DFT results

Within rev-vdW-DF2, O1-NiO2 (P-3m1) (started as P-3m1) is found to have a volume of 9.8 Å³/atom. Tl2VSiO5 (P4/nmm) was studied in PBE+U, where its volume equals 15.3 Å³/atom. Within r2SCAN meta-GGA, Au8Zn2Sn (C2/m) is found to have a volume of 17.6 Å³/atom. SrN6 (P21/m) (+1% uniaxial strain along [100]) was studied in r2SCAN meta-GGA, where its volume equals 14.3 Å³/atom. C14H14N4O4 (P-1) (at 4 GPa) was studied in r²SCAN+D3(BJ), where its volume equals 7.8 Å³/atom. Experimentally, C14H14N4O4 (P-1) at ambient pressure has a volume of 9.93 Å³/atom (298 K, diffraction). Within HSE06+D3, Ga2SeS (R3m) (R3m order with 33% unlike pairs) is found to have a volume of 23.6 Å³/atom. Hg3Zn4S3Te4 (R3m) was studied in DFT (PBEsol), where its volume equals 26.8 Å³/atom. BaLaCoRuO6 (I-4) was studied in r2SCAN meta-GGA, where its volume equals 12.5 Å³/atom. Within MACE-MPA-0 (machine-learned potential), MgCoIrSn (F-43m) (+1.5% biaxial strain in the (110) plane) is found to have a volume of 15.6 Å³/atom. TaOsAgO6 (P312) (+1% biaxial strain in the (0001) plane) was studied in PET-OMat-S (machine-learned potential), where its volume equals 13.4 Å³/atom. In2AlSb3 (Cm) was studied in DFT (PBEsol), where its volume equals 32.7 Å³/atom. MoFe4Au (F-43m) (-1% biaxial strain in the (001) plane) was studied in r2SCAN meta-GGA (remark: doubtful), where its volume equals 13.0 Å³/atom. Zr6C2N (P-31m) was studied in HSE06 hybrid DFT, where its volume equals 16.9 Å³/atom. Within MACE-MPA-0 (machine-learned potential), WNbV2C3 (R3m) is found to have a volume of 11.0 Å³/atom. InGaSTe (Ima2) (at 4.5 GPa) was studied in r2SCAN meta-GGA, where its volume equals 24.3 Å³/atom. Al3GeN (Pm-3m) (at 12 GPa) was studied in DFT (PBEsol), where its volume equals 12.7 Å³/atom. Within r2SCAN meta-GGA, K2SnCl4I2 (I4/mmm) is found to have a volume of 33.4 Å³/atom. Within DFT (PBEsol), Sr2MgNbO6 (C2/m) (-3% biaxial strain in the (001) plane) is found to have a volume of 12.2 Å³/atom. Within r2SCAN meta-GGA, Ga4P2AsSb (P3m1) (+1.5% biaxial strain in the (0001) plane) is found to have a volume of 23.5 Å³/atom. Within PET-OMat-S (machine-learned potential), NiCdF6 (R-3) is found to have a volume of 13.2 Å³/atom. WCo2Ni (P4/mmm) (-1.2% uniaxial strain along [001]) was studied in r2SCAN meta-GGA, where its volume equals 11.4 Å³/atom. Po3AsP (P2/c) (+0.75% biaxial strain in the (100) plane) was studied in SCAN+rVV10, where its volume equals 28.4 Å³/atom. Lu6O3N2 (C2/m) was studied in DFT (PBEsol), where its volume equals 14.0 Å³/atom. In2Zr2Se3S3 (Pm) (+1% biaxial strain in the (001) plane) was studied in r2SCAN meta-GGA, where its volume equals 25.1 Å³/atom. Within r2SCAN meta-GGA, In2TaNbO8 (P2) is found to have a volume of 12.1 Å³/atom. NaAgO2 (Pmmm) was studied in DFT (PBEsol), where its volume equals 13.0 Å³/atom. Within MS-B86bl, PdAl2 (Fm-3m) is found to have a volume of 17.3 Å³/atom. Within MACE-MPA-0 (machine-learned potential), Ti3W3Al2C4 (P3m1) (-1.6% uniaxial strain along [0001]) is found to have a volume of 12.1 Å³/atom. CO2 (R-3c) was studied in HSE06+D3, where its volume equals 15.2 Å³/atom. When CO2 (Pa-3) is measured, the volume is 14.82 Å³/atom (150 K, diffraction). Sc4P3S (Cmmm) (+0.8% biaxial strain in the (100) plane) was studied in DFT-LDA, where its volume equals 17.5 Å³/atom. Within r²SCAN+D4, Ga3S4 (C2/m) is found to have a volume of 18.3 Å³/atom. Within r2SCAN meta-GGA, CsCdBiBr6 (P-31c) is found to have a volume of 41.9 Å³/atom.